Computed values

Calculations on CuAuMg6Zn4 (Imm2) with DFT-PBEsol yield a calculated Eg of 0.00 eV.
With MS-B86bl, we obtain for Rh (I4/mmm) a calculated Eg of 0.00 eV. Measurements on Rh (Fm-3m) find a band gap of 0 eV (a metal, no gap).
With DFT-PBEsol, we obtain for HfTiAu2 (P4mm) (biaxially strained by -2.25% in the (001) plane, cell otherwise fixed) a calculated Eg of 0.00 eV.
Calculations on MgScPt (Cmcm) (-4.5% biaxial strain in the (001) plane, other dimensions held) with BEEF-vdW yield a calculated Eg of 0.00 eV.
With DFT (LDA), we obtain for CdMg2S2Se (R3m) (at 8 GPa) a calculated Eg of 1.61 eV.
Calculations on Cu2NiIn (P4/mmm) with hybrid DFT (HSE06) yield a calculated Eg of 0.00 eV.
Calculations on Al5As2Sb3 (R3m) (in the unit cell of Ga5As2Sb3) with GW (G0W0 from r2SCAN) yield a calculated Eg of 1.43 eV.
Calculations on K2MgGeSe4 (I-42m) (+3.6% biaxial strain in the (110) plane, other dimensions held) with DFT (LDA) yield a calculated Eg of 1.81 eV.
Calculations on InCuHfSe3 (Cmcm) with DFT-PBEsol yield a calculated Eg of 0.21 eV.
Calculations on paratellurite (TeO2) (uniaxially strained by -1.2% along [100]) with hybrid DFT (HSE06) yield a calculated Eg of 4.16 eV. In the lab, unstrained TeO2 (α, P41212) shows an optical gap of 3.75 eV.
Calculations on In3AsS3 (Cm) (under uniaxial strain of +4.5% in the [001] direction, other dimensions fixed) with DFT-PBEsol yield a calculated Eg of 0.00 eV.
Calculations on Au2ZnSiTe4 (I-4) with LC-ωPBE yield a calculated Eg of 5.29 eV.